DFT results

compound, symmetry, case, functional, remark, result, measured
Sn3GaN, "Cmcm, No. 63", -, GGA-PBEsol, -, density of states within about 0.2 eV of the Fermi level 0.387 states/eV per atom, -
Sr2CaLaNi8, "R3m, No. 160", -, GGA-PBEsol, -, volume 16 Å³/atom, -
IrCu5, R32, -2.25% biaxial strain in the (10-10) plane, HSE, -, "density of states within about 0.2 eV of the Fermi level 0.287 states/eV per atom; energy relative to the unstrained cell 8.845 meV/atom; mean in-plane stress, positive in tension -4.792 GPa", -
MgAs2O6, "P-421m, No. 113", -, SevenNet-0 (machine-learned potential), -, volume 10 Å³/atom, -
Sr3Pd3Ga2Sn, "Cm, No. 8", -, GGA-PBEsol, -, formation energy -0.6 eV/atom, -
Nb8Si, I4/mmm, -, HSE12, -, density of states within about 0.2 eV of the Fermi level 0.652 states/eV per atom, -
trigonal Te, "P3121, No. 152", -, LDA, -, volume 31 Å³/atom, volume = 33.77 Å³/atom (diffraction)
Ag3CuAl2, "Amm2, No. 38", -, OFR2, doubtful: it includes the strain energy of another functional's geometry, formation energy -0.1 eV/atom, -